orthorhombic ordered Sn0.5Ge0.5O2 (space group Cmmm, no. 65)
functional: SevenNet-l3i5 (machine-learned potential)
volume: 11.2 Å³/atom

Co3Nb2Si Laves phase
functional: MACE-MPA-0 (machine-learned potential)
volume: 12.8 Å³/atom

NbMoS4 (space group R3m), 2 + 2 superlattice
functional: rVV10
volume: 19.1 Å³/atom

monoclinic ZnMg3SeSTe2 (space group Pm, no. 6), 2:2 superlattice
functional: r2SCAN
volume: 27.8 Å³/atom

orthorhombic TiHf2N (space group Cmmm, no. 65)
functional: r2SCAN
volume: 16.4 Å³/atom

trigonal PtNiO4 (space group P-3m1, no. 164), 2:2 superlattice
functional: rVV10
volume: 11.1 Å³/atom

orthorhombic AuPd3NiFe (space group Pmmm, no. 47), 1:1 superlattice
functional: PET-OMat-S (machine-learned potential)
volume: 14.6 Å³/atom

orthorhombic Ni2BC (space group Amm2, no. 38), 1:1 superlattice
functional: HSE06
volume: 7.9 Å³/atom

cubic Co4ZrMg (space group F-43m, no. 216)
functional: r2SCAN
remark: doubtful
volume: 13.5 Å³/atom

hexagonal Rh3Ir3Pu2B4 (space group P6/mmm, no. 191), 2:2 superlattice
functional: PBEsol
volume: 13.0 Å³/atom

orthorhombic MoVGe4 (space group Cmmm, no. 65), 1:1 superlattice
functional: r2SCAN+SOC
volume: 14.8 Å³/atom

tetragonal Al4Y6CdMg (space group P4/mmm, no. 123), 1:1 superlattice
functional: HISS
volume: 24.4 Å³/atom

AlB2-type chromium diboride
functional: LDA
volume: 7.2 Å³/atom
experiment: volume 7.82 Å³/atom (diffraction)

monoclinic PbGe5 (space group P2_1/m, no. 11)
functional: PBEsol
volume: 25.6 Å³/atom

orthorhombic AlFe3SiGe (space group Pmma, no. 51), 2:2 superlattice
functional: PET-OMat-S (machine-learned potential)
volume: 11.4 Å³/atom

rhombohedral Co2Ru3Os3Sc4 (space group R-3m, no. 166), 2:2 superlattice
functional: r2SCAN
volume: 15.7 Å³/atom

tetragonal NiCuO2 (space group P-4m2, no. 115), 2:2 superlattice
functional: MACE-MPA-0 (machine-learned potential)
volume: 11.0 Å³/atom

Zr2Mn2Co2SnPb (space group P-4m2), 1 + 1 superlattice
functional: r2SCAN
remark: not the ground state; doubtful: the cells may be in different spin or electronic states, so their differences needn't come from the stated change
volume: 16.9 Å³/atom

rhombohedral ordered Pd3Al0.5In0.5 (space group R-3m, no. 166), 2:2 superlattice
functional: PBEsol
volume: 15.0 Å³/atom

Ag2ScAlO4 (space group P2/m), 1 + 1 superlattice
functional: MACE-MPA-0 (machine-learned potential)
volume: 12.9 Å³/atom

monoclinic SnAu2Ag2GeO4 (space group C2, no. 5), 1:1 superlattice
functional: PBEsol
volume: 15.8 Å³/atom

NbVFe (space group Pmmn), 2 + 2 superlattice
functional: LDA
volume: 13.1 Å³/atom

orthorhombic ordered YSn0.5Ge0.5 (space group Amm2, no. 38), 3:3 superlattice
functional: PET-MAD-S 1.6 (machine-learned potential)
volume: 25.3 Å³/atom

triclinic Cu6PtNiIrCo (space group P1, no. 1), 2:2 superlattice
functional: PET-OMat-S (machine-learned potential)
volume: 12.4 Å³/atom